Al5N2P3 (R3m)
functional: evGW@r2SCAN
calculated minimum direct band gap: 1.174 eV

Ca3MgO4 (Cmmm), uniaxial strain ε = +1.6% along [001]
functional: PBEsol
calculated minimum direct band gap: 3.878 eV

MgZn3O4 (P3m1)
functional: LDA+U
calculated minimum direct band gap: 1.972 eV
lab value: MgZn3O4 (alloy, P63mc): band gap 3.83 eV (film, optical absorption)

Mg2CuInS4 (I-42m)
functional: LDA
calculated minimum direct band gap: 1.080 eV

Mg2Zn4Se5Te (P3m1)
functional: evGW0@r2SCAN
calculated minimum direct band gap: 2.185 eV

AcLaTl2Se2S2 (P2/m)
functional: HSE06
calculated minimum direct band gap: 2.683 eV

2H-aluminum nitride, (11-20) plane strained biaxially by -2.4%
functional: DD-r2SCANH
calculated minimum direct band gap: 6.740 eV
lab value: unstrained AlN (wurtzite, P63mc): band gap 6.02 eV (298 K)

SbN9 (R-3), at 2 GPa
functional: optB86b-vdW
calculated minimum direct band gap: 2.588 eV

Na2GaAlO4 (I-4)
functional: r2SCAN
calculated minimum direct band gap: 4.363 eV

Cs3OI (Pm-3m), on the lattice of Rb3OI
functional: N12
calculated minimum direct band gap: 0.611 eV

chalcopyrite CuBSe2 (I-42d), +0.5% biaxial strain in the (001) plane
functional: HSE12
calculated minimum direct band gap: 2.684 eV

Cd2Sc3InO8 (R-3m)
functional: HSE06
calculated minimum direct band gap: 4.102 eV

Ba2H3I (P-3m1)
functional: mBEEF
calculated minimum direct band gap: 3.332 eV

BAl4PSb4 (R3m)
functional: r2SCAN
remark: doubtful: the gap is so narrow that the bands may be crossed or inverted
calculated minimum direct band gap: 0.020 eV

coesite (SiO2) (C2/c)
functional: B3LYP
calculated minimum direct band gap: 8.243 eV
lab value: SiO2 (P42/mnm): optical gap 8.75 eV (single crystal, 290 K, optical absorption threshold)

zinc-blende SiGe, uniaxial strain ε = +2.25% along [110]
functional: HSE06
calculated minimum direct band gap: 2.182 eV
elastic strain energy: 5.155 meV per atom
uniaxial stress (tension positive): 3.394 GPa

Lu2O2Te (P-3m1), (10-10) plane strained biaxially by -0.5%
functional: DD-RSH-CAM+SOC
calculated minimum direct band gap: 1.172 eV

YKSTe (R3m)
functional: rSCAN
calculated minimum direct band gap: 2.381 eV

MgBe2SeS2 (Cc), -1.2% uniaxial strain along [001]
functional: r2SCAN
calculated minimum direct band gap: 3.479 eV

MgZnSe2 (P-4m2), under 2 GPa pressure
functional: HSE06
calculated minimum direct band gap: 3.028 eV

Sb4Se4BrCl3 (P3m1)
functional: evGW@r2SCAN
calculated minimum direct band gap: 1.617 eV

MgCu2GeTe3Se (Cm), fixed MgCu2SiTe3Se cell
functional: SCAN
calculated minimum direct band gap: 0.363 eV

In5GaP4Sb2 (C222), uniaxial strain ε = -0.5% along [010]
functional: HSE06
calculated minimum direct band gap: 0.705 eV
elastic strain energy: 0.122 meV per atom
uniaxial stress (tension positive): -0.286 GPa

Sn2CdS2Se (P3m1)
functional: HSE12
calculated minimum direct band gap: 0.822 eV
orientationally averaged effective hole mass (harmonic average): 0.419 mₑ

SrLi4P2 (R-3m)
functional: r2SCAN
calculated minimum direct band gap: 2.221 eV

Li2Tl2STe3 (C2), (001) plane strained biaxially by -1%
functional: GW (G₀W₀@r2SCAN)
calculated minimum direct band gap: 1.542 eV

Ba3Ti2O7 (Fmm2), under 7.5 GPa pressure
functional: rev-vdW-DF2
calculated minimum direct band gap: 1.981 eV

InBiSe (P21/m)
functional: r2SCAN+rVV10
calculated minimum direct band gap: 1.229 eV

CdZn3S4 (Amm2)
functional: B3LYP
calculated minimum direct band gap: 3.111 eV
lab value: Cd0.25Zn0.75S (alloy, P63mc): band gap 3.2 eV (film, optical absorption)

KLaTe2 (R3m)
functional: HSE06
calculated minimum direct band gap: 2.877 eV

Be3MgSeTe3 (R3m), uniaxial strain ε = -2.4% along [0001]
functional: HSE06
calculated minimum direct band gap: 2.551 eV
elastic strain energy: 5.011 meV per atom
uniaxial stress (tension positive): -2.848 GPa

zinc-blende boron phosphide (F-43m)
functional: AM05
calculated minimum direct band gap: 3.342 eV
lab value: BP (F-43m): smallest direct gap 4.25 eV (film, photo- and electroreflectance)